Calculated properties

[HSE06] tungsten sulfoselenide (No. 164): theoretical least direct gap = 2.11 eV, theoretical band gap with spin-orbit coupling = 1.33 eV; vs measured: WSeS (P3m1): optical gap 1.89 eV (film, 1 layer, 4 K, reflectance contrast and photoluminescence); WSeS (alloy, P63/mmc): optical gap 1.77 eV (1 layer, micro-photoluminescence peak)
[r2SCAN+U] TiV₂O₄(3 1 1) surface (No. 227) (remark: may be polar): surface energy = 1.6 J/m2